Calculated properties

Compound & Symmetry & Case & Method & Remark & Result & observed \\
\hline
monoclinic GeSi$_2$N$_4$ & No. 6 & Sb incorporated on the Ge sublattice (site 2 of 2), 1 in 4 & GGA-PBEsol & - & net spin magnetic moment per cell 0.958 μ_B; largest on-site spin moment 0.179 μ_B & - \\
hexagonal Ca$_2$SbBr & No. 187 & (11$\bar{2}$0) facet, 7.9 Å film & AM05 & - & γ$_{surf}$ 0.3 J/m2 & - \\
monoclinic CdSnGe$_2$O$_7$ & No. 5 & - & GGA-PBE & doubtful: it includes the strain energy of another functional's geometry & enthalpy of formation -1.5 eV/atom & - \\
layered hexagonal aluminum nitride & - & - & GGA-PBE & - & lattice parameter along the a axis 3.314 Å; c lattice constant 4.187 Å & - \\
orthorhombic zinc silicon nitride & - & (010) facet, 6.2 Å film & GGA-PBEsol & - & calculated minimum direct energy gap 2.731 eV & - \\
Y3C2I & P-3m1 & (11-20) surface, 3.7 Å film & r²SCAN & - & electron affinity (EA) 1.8 eV & - \\
BaPbTi2O6 & I4mm & F substituting for O (next to 1 Ti), 1 in 18 & GGA-PBE & - & substitutional energy -0.2 eV & - \\
tetragonal LaSi$_2$NbO$_8$ & No. 119 & (100) facet, 3.4 Å film & HSE06@PBE & - & calculated minimum direct energy gap 3.489 eV & - \\
hexagonal Sr$_3$AlN$_3$ & No. 176 & (0001) facet, 13.3 Å film & GGA-PBEsol & - & valence band maximum below the vacuum level 3.4 eV & - \\
orthorhombic KO$_3$Cl & No. 62 & (100) facet, 6.9 Å film & r²SCAN & - & valence band maximum below the vacuum level 6.9 eV & - \\
rhombohedral HfZrCN & No. 160 & neutral Hf vacancy, 28-atom cell, from the pure elements & PW91 & doubtful: it includes the strain energy of another functional's geometry & E$_{form}$ 5.3 eV & - \\
monoclinic HfSiC$_2$ & No. 8 & - & GGA-PBEsol & - & lattice parameter along the a axis 5.720 Å; b 3.303 Å; c lattice constant 22.16 Å & - \\
SnGeHf$_2$O$_6$ & - & two-dimensional (2D) nanosheet & CHGNet 0.3.0 (machine-learned potential) & doubtful: the cell and its end members may not have kept one structure & ΔE$_{mix}$ vs. isostructural 2D SnHfO$_3$ and 2D GeHfO$_3$ -4.258 meV atom⁻¹ & - \\
wurtzite SiGe & No. 186 & - & PET-MAD-S 1.6 (machine-learned potential) & - & Hill-averaged shear modulus G$_H$ 49.00 GPa; VRH-averaged elastic modulus E 122.1 GPa; c$_{11}$ 151.2 GPa; c$_{12}$ 52.68 GPa; c$_{13}$ 33.57 GPa; c$_{33}$ 179.7 GPa & - \\
orthorhombic TiW & No. 65 & (100) facet, 4.7 Å film & GGA-PBEsol & - & γ$_{surf}$ 2.9 J/m2 & - \\
cubic perovskite rubidium magnesium hydride & - & neutral interstitial Mg, 40-atom cell & PBEsol+D3(BJ) & - & calculated largest energy gap near the Fermi level 1.446 eV; calculated energy gap between occupied and unoccupied states 0.553 eV & - \\
Cs2NaInCl6 & Fm-3m & - & HSE06@PBE & - & calculated minimum direct energy gap 4.467 eV & optical gap 4.9 eV (powder, UV-vis absorption) \\
SnBeS2 & Cm & sheet, 1 layer & PBE+D3(BJ) & doubtful & electron affinity (EA) 4.3 eV & - \\
trigonal TaTi$_2$Si$_3$C$_6$ & No. 156 & N incorporated on the C sublattice (site 5 of 6), 4.17% N & GGA-PBEsol & doubtful & DOS near E$_F$ (about ±0.4 eV) 0.169 states/eV per atom & - \\
rock-salt TlBr & Fm-3m & (001) surface, 13.5 Å film & r2SCAN+SOC & doubtful: it includes the strain energy of another functional's geometry & γ$_{surf}$ 0.1 J/m2 & - \\
ZrSn3S8 & R-3m & Cl substituting for S (next to 3 Sn), 1 in 32 & GGA-PBE & doubtful & net spin magnetic moment per cell 0.077 μ_B; largest on-site spin moment 0.007 μ_B & - \\
cubic BN (boron nitride) & No. 216 & (110) facet, 9.0 Å film & GGA-PBEsol & - & electron affinity (EA) 4.5 eV & BN (cubic, F-43m): electron affinity -0.3 eV \\
trigonal MgMn$_2$Te$_3$ & No. 164 & - & GGA-PBE & - & largest on-site spin moment 4.309 μ_B & - \\
trigonal Ba$_2$SrNb$_3$O$_9$ & No. 164 & - & GGA-PBEsol & - & ρ 6.498 g cm⁻³; average distance from each atom to its closest neighbor 2.195 Å; lattice parameter along the a axis 5.742 Å; c lattice constant 7.025 Å; average distance d$_{avg}$ from Sr to the 12 nearest atoms 2.857 Å; average distance d$_{avg}$ from Ba to the 12 nearest atoms 2.877 Å & - \\